First-principles data

Compound & Symmetry & System & Theory & Remark & Result & experimental value \\
\hline
InAl3Sb4 & Pmm2 & -0.8% strain applied along the [100] axis & DFT (LDA) & - & energy relative to the unstrained structure 0.457 meV atom⁻¹; applied uniaxial stress (σ > 0 for tension) -0.604 GPa & - \\
TaTiC2 & Pmmn & - & DFT-PBEsol & - & D(E) averaged from about 0.2 eV below to about 0.2 eV above E_F 0.290 states/eV per atom & - \\
CdInSbS & R3m & - & PET-OMAD-S (machine-learned potential) & - & min. optical phonon freq. at Γ (imag. as negative) 39.38 cm^-1 & - \\
Pb2Ge3C & Cm & at the lattice parameters of Sn2Ge3C & HSE12s & - & D(E) averaged from about 0.2 eV below to about 0.2 eV above E_F 0.054 states/eV per atom & - \\
delafossite AgAlO2 & R-3m & biaxially strained by +0.8% in the (10-10) plane & B1WC & - & calculated band gap 2.78 eV & unstrained AgAlO2 (3-layer polytype, R-3m): band gap = 3.2 eV (powder, diffuse reflectance) \\
Ti6Rh2MnCo3 & I4mm & - & MACE-MPA-0 (machine-learned potential) & - & Voigt–Reuss–Hill shear modulus 49.17 GPa; E_Hill 134.3 GPa; highest Γ-point phonon frequency of the simulation cell 288.6 cm^-1; excess enthalpy over a mechanical mixture of P4/mmm Ti3RhCo2 and P4/mmm Ti3RhMn2 -11.41 meV atom⁻¹; polycrystalline Poisson's ratio ν (Hill average) 0.366; isotropic aggregate V_P 5.641 km/s & - \\
In2S2Te & I41md & - & DFT-PBEsol & - & min. optical phonon freq. at Γ (imag. as negative) 30.98 cm^-1; one-third of the trace of the high-frequency dielectric tensor 6.102; κ_l,avg (300 K) 0.994 W/(m K); lattice thermal conductivity perpendicular to the c axis at 300 K 0.993 W/(m K); c-axis lattice thermal conductivity at 300 K 0.996 W/(m K); directionally averaged lattice thermal conductivity at 300 K without isotope scattering 0.997 W/(m K) & - \\
MgZn3SeTe3 & R3m & - & DFT-PBEsol & - & E_f -0.59 eV per atom & - \\
Mo2O2BrCl7 & P1 & - & HSE06+D3(BJ) & - & atomic volume 23.5 Å3/atom & - \\
YbMn2Sb2 & P-3m1 & - & DFT-HSE06 & not the ground state & magnetic moment per atom 2.00 μB/atom & - \\
orthorhombic tridymite (SiO2) & C2221 & -3% strain along [001], no Poisson relaxation & DFT (LDA) & - & calculated band gap 5.53 eV & unstrained SiO2 (amorphous, fused silica): band gap = 8.9 eV \\
LaScIn2O6 & R-3 & -0.8% strain applied along the [11-20] axis & SevenNet-l3i5+D3(BJ) (machine-learned potential) & - & energy relative to the unstrained structure 0.483 meV atom⁻¹; applied uniaxial stress (σ > 0 for tension) -1.268 GPa & - \\